r²SCAN predicts that Li<sub>2</sub>MgY<sub>3</sub> (R-3m) (NM calculation) has a formation energy from the elements of 0.1 eV per atom.
r2SCAN+U predicts that Fe<sub>4</sub>O<sub>5</sub> (P1) has a formation energy from the elements of -1.5 eV per atom.
r²SCAN predicts that Ir<sub>3</sub>NiSr<sub>2</sub> (P6<sub>3</sub>/mmc) (remark: the magnetic order is undecided) has a total magnetic moment per atom of 0.1 μB/atom.
GGA-PBE gives ReRu<sub>2</sub>Ta<sub>3</sub> (P-3m1) a shear modulus of elasticity of 83.3 GPa and a Young's modulus of 226 GPa.
GGA-PBE predicts that ZrTiGa (P63/mmc) has a total magnetic moment per atom of 0.0 μB/atom.
GGA-PBE gives AgCs<sub>2</sub>KTe (Cmc2<sub>1</sub>) a mean atomic volume of 54 Å3/atom.
r²SCAN predicts that Ge<sub>3</sub>PdSr (I4mm) has a theoretical density of 6.62 g/cc, a decomposition energy (negative if stable) of -26 meV per atom and a D(E<sub>F</sub>) of 0.34 per eV per atom.
GGA-PBE predicts that Cs<sub>8</sub>In<sub>3</sub>Tl<sub>3</sub> (R3) has a mean atomic volume of 73 Å3/atom.
HSE gives NiAs-type MgTe (P63/mmc) a mean atomic volume of 27 Å3/atom. When MgTe (P63mc) is measured, the volume is 32.42 Å³/atom (diffraction).
r²SCAN gives CsBiSI₂ (P2₁/m) a theoretical density of 4.95 g/cc, a decomposition energy (negative if stable) of 79 meV per atom and an E<sub>coh</sub> per atom of 2.63 eV per atom.
r²SCAN gives Ag2MnTeO6 (P-31c) a mean atomic volume of 13 Å3/atom.
r²SCAN predicts that LuUB8 (Cmmm) has a mean atomic volume of 10 Å3/atom.
GGA-PBE predicts that Sc4GaAl (P-6m2) has a theoretical density of 3.65 g/cc, a decomposition energy (negative if stable) of 3 meV per atom, an E<sub>coh</sub> per atom of 4.17 eV per atom and a D(E<sub>F</sub>) of 1.37 per eV per atom.
GGA-PBE gives ClHg<sub>2</sub>INa<sub>2</sub>O<sub>2</sub> (Pmma) a mean atomic volume of 25 Å3/atom.
r2SCAN+rVV10 predicts that F<sub>12</sub>Ge<sub>5</sub> (P2<sub>1</sub>/c) has a bulk modulus of 20 GPa.
r2SCANh predicts that antifluorite Na<sub>2</sub>Te has a calculated direct band gap of 3.13 eV, a calculated fundamental gap including spin–orbit effects of 2.89 eV and a theoretical density of 2.99 g/cc. In experiments on Na2Te (Fm-3m), the density is 2.9 g/cm³.
r²SCAN gives Mn5FeOsIr3 (I41md) a total magnetic moment per atom of 0.0 μB/atom.
r2SCAN+rVV10 gives Tl2PoSe4 (Pmc21) a total magnetic moment per atom of 0.0 μB/atom.
GGA-PBE predicts that LaRh<sub>3</sub> (Pm-3m) has a theoretical density of 10.50 g/cc, an E<sub>coh</sub> per atom of 5.67 eV per atom and a D(E<sub>F</sub>) of 0.89 per eV per atom.
r²SCAN gives AlB<sub>14</sub>Li (Imma) a theoretical density of 2.51 g/cc, a decomposition energy (negative if stable) of -85 meV per atom and an E<sub>coh</sub> per atom of 5.93 eV per atom. Measurements on it find a density of 2.46 g/cm³ (MgAlB14 type, directly measured density; slightly off-stoichiometric).
PBEsol, harmonic predicts that LiN<sub>2</sub>Nb (P6<sub>3</sub>/mmc) (element: Li) has a lowest zone-centre optic phonon wavenumber calculated with PBEsol (negative when imaginary) of 29 cm-1, a highest Γ-point phonon frequency without LO-TO splitting (PBEsol) of 656 cm-1, a min ω<sub>ph</sub>(q) over cell-doubling q (PBEsol, < 0 if imaginary) of -59 cm-1, a largest imaginary phonon frequency from PBEsol (shown as negative, 0 if none) of -59 cm-1 and a PBEsol highest phonon frequency ω<sub>max</sub> of 692 cm-1.
GGA-PBE predicts that CuLa<sub>2</sub>NiZn<sub>2</sub> (Pmc2<sub>1</sub>) has a total magnetic moment per atom of 0.0 μB/atom.
r²SCAN predicts that La5Co3Te4 (R-3m) has a mean atomic volume of 30 Å3/atom.
r²SCAN gives LaNb<sub>3</sub>O<sub>12</sub>W (Pm) a mean atomic volume of 14 Å3/atom.
r²SCAN predicts that Ba<sub>2</sub>O<sub>6</sub>SrTa (I4/m) has a formation energy from the elements of -3.0 eV per atom.
r²SCAN gives HfMn<sub>6</sub>Sn<sub>6</sub> (P6/mmm) a mean atomic volume of 19 Å3/atom.
r²SCAN gives Fe<sub>2</sub>Ge<sub>2</sub>Sc (I4/mmm) a calculated band gap of 0.0 eV.
HSE06+D3 predicts that I<sub>2</sub>OTa (C2/m) has a total magnetic moment per atom of 0.0 μB/atom.
r²SCAN gives Pt11In5 (P2/m) a theoretical density of 17.08 g/cc, a decomposition energy (negative if stable) of 18 meV per atom, an E<sub>coh</sub> per atom of 5.13 eV per atom and a D(E<sub>F</sub>) of 0.44 per eV per atom.
r²SCAN gives C<sub>3</sub>O<sub>2</sub>P (P1) a total magnetic moment per atom of 0.0 μB/atom.
r2SCAN+U predicts that Cr<sub>2</sub>O<sub>5</sub> (C2/m) has an energy gain of the FM state over the most stable alternative spin configuration of -91.5 meV per magnetic atom.
r2SCAN+U gives CoF<sub>6</sub>Mg<sub>2</sub> (P4<sub>2</sub>/mnm) a mean atomic volume of 11 Å3/atom.